Calculated properties

## delafossite cuprous chromite
BLYP results
formation enthalpy: -1.59 eV/atom
lab value: formation enthalpy = -670.8 kJ/mol (delafossite 3R, powder, 298 K, third-law analysis of literature emf data with measured heat capacity)

## orthorhombic barium tetratitanate (BaTi₄O₉) (space group Pmmn, No. 59)
BLYP results
formation enthalpy: -3.22 eV/atom

## Ru2MnGe (space group Fm-3m)
PBEsol results
formation enthalpy: -0.23 eV/atom

## orthorhombic Ba₃Tb₂P₄S₁₆ (space group Pbcn, No. 60)
SCAN results
formation enthalpy: -1.39 eV/atom

## cubic cesium lead chloride (space group Pm-3m, No. 221)
BEEF-vdW results
formation enthalpy: -1.71 eV/atom

## orthorhombic Cs₂CdSn₃Se₈ (space group P2₁2₁2₁, No. 19)
r2SCAN0 results
formation enthalpy: -0.85 eV/atom

## tetragonal terbium phosphate (TbPO₄) (space group I4₁/amd, No. 141)
PBE results
formation enthalpy: -3.01 eV/atom
lab value: formation enthalpy = -1969 kJ/mol, or -3.401 eV/atom (powder, 298.15 K, oxide-melt solution calorimetry)

## CsGeB3O7 (space group Pna21)
PBE0 results
formation enthalpy: -2.33 eV/atom